Simulation summary

formula  space group  case  lab value  functional  remark  result
MgS  R3m  on the lattice of MgSe  -  r²SCAN  -  avg. NN distance r_NN 2.570 Å; average S-site bond length (4 nearest neighbors) 2.572 Å
TiGeO4  Cmmm  +0.75% uniaxial strain along [001]  -  HSE  -  computed direct gap E_g,dir 2.854 eV
trigonal In5AlP4As2  P3m1  +2.4% biaxial strain in the (0001) plane  -  GGA-PBEsol  -  volume 26 Å3/atom
CdO  P3m1  -  CdO (rock-salt, Fm-3m): band gap 0.8 eV (298 K, indirect)  r²SCAN  doubtful: the gap is so narrow that the bands may be crossed or inverted  computed bandgap 0.1 eV
tetragonal ordered Zn0.4Cd0.6Te  I-4m2  -  -  r²SCAN  -  lowest optical phonon frequency at Γ (imaginary shown as negative) 31.03 cm-1
monoclinic Fe2NiB2  P2/m  -  -  r2SCAN+rVV10  -  N(E) within ~0.4 eV of E_F 0.682 states/eV per atom; spin polarisation near the Fermi level -41.54 %; maximum local spin moment 2.349 μ_B
Al5P3As2  I-4m2  -  -  PET-OMAD-S (machine-learned potential)  without LO-TO splitting  highest optical phonon frequency at Γ 458 cm-1
In4P3N  P-43m  -  -  LDA  doubtful: it includes the strain energy of another functional's geometry  mixing enthalpy with respect to F-43m InP and F-43m InN 98.73 meV per atom
trigonal ZrHfNbN3  P3m1  -  -  HSE12s  -  computed bandgap 0.0 eV
monoclinic Ge2SO3  Cm  -  -  LDA  -  conduction-band effective mass 0.35 mₑ
monoclinic Tl4IrO4  C2/m  -  -  r²SCAN  -  calculated density 9.265 g/cm^3; avg. NN distance r_NN 2.148 Å; a-axis lattice constant 10.92 Å; b 5.799 Å; unit-cell edge length c 7.889 Å; cell angle beta (conventional cell) 129.6 °
monoclinic YOF  P2_1/c  -  YOF (R-3m): band gap 7.2 eV (powder)  HSE  -  computed direct gap E_g,dir 6.828 eV
A15 Cr3Pt  -  at 4.5 GPa  Cr3Pt (Pm-3n) at ambient pressure: a = 4.706 Å (diffraction)  r²SCAN  -  a-axis lattice constant 4.613 Å; calculated density 11.88 g/cm^3; avg. NN distance r_NN 2.374 Å; shortest Cr–neighbor distance in the first coordination shell 2.306 Å; longest center-to-vertex distance in the Cr coordination polyhedron 2.825 Å; ΔV/V -1.546 %
ω-Zr  P6/mmm  -  -  HSEsol  -  N(E) within ~0.2 eV of E_F 0.675 states/eV per atom; average electron speed at the Fermi level 3.689 10⁵ m/s
orthorhombic TaMo2Cu6Al3  Cmmm  -  -  EAM (force field)  doubtful: it relaxed to a cell whose proportions differ from the given one's by over 8%  K_0 110 GPa
La4Ga2Pb3Ge3  C2  -  -  BEEF-vdW  doubtful: it includes the strain energy of another functional's geometry  enthalpy of formation -0.5 eV atom⁻¹
orthorhombic Re5Ga  Cmmm  -  -  rev-vdW-DF2  -  computed bandgap 0.0 eV
triclinic In2Si2S3O3  P1  -1% uniaxial strain along [001]  -  r²SCAN  -  volume 17 Å3/atom
rhombohedral Sb3Te2  R-3m  -  -  MGGAC  -  N(E) within ~0.2 eV of E_F 0.514 states/eV per atom
B2 RuAl  Pm-3m  -1% biaxial strain in the (110) plane  -  HSE  -  N(E) within ~0.2 eV of E_F 0.619 states/eV per atom; average electron speed at the Fermi level 6.798 10⁵ m/s
CaPdPtGe2  I-4m2  -  -  PET-OMAD-S (machine-learned potential)  -  enthalpy of formation -0.8 eV atom⁻¹
tetragonal YCuTl5  P4/mmm  -  -  HSE  -  lowest optical phonon frequency at Γ (imaginary shown as negative) 43.73 cm-1
KSr2O6I  R-3  -  -  SevenNet-l3i5 (machine-learned potential)  -  volume 16 Å3/atom
monoclinic ordered Ga0.25In0.75As  P2/m  at 6 GPa  -  LDA (VWN)  -  N(E) within ~0.2 eV of E_F 0.371 states/eV per atom